[PBE+U] CaNiSi2O6 (space group C2/c), +1% uniaxial strain along [001]: largest on-site spin moment = 1.762 μB
[HSEsol] In2Ga4ScAlO12 (space group P1): calculated E_gap = 3.80 eV
[r2SCAN+D3(BJ)] Si4C3Ge (space group Amm2), -1% uniaxial strain along [001]: calculated E_gap = 0.00 eV
[MACE-MPA-0 (machine-learned potential)] MnSiN2 (space group Cm): average volume per atom = 10.4 A^3/atom [experiment: MnSiN2 (Pna21): volume 10.89 Å³/atom (diffraction)]
[HSE06] ordered In0.75Ga0.25N (space group P3m1), +1.5% biaxial strain in the (0001) plane: calculated min. direct gap = 0.988 eV
[PBEsol] ordered InGa0.5Al0.5O3 (space group R3), +3% biaxial strain in the (0001) plane: calculated min. direct gap = 1.961 eV
[PBE] ordered Ge0.5Si0.5O2 (space group Cmmm), +0.75% biaxial strain in the (001) plane: calculated E_gap = 2.52 eV
[GW (G0W0@PBE)] Li2TaNbO6 (space group R3): calculated E_gap = 5.03 eV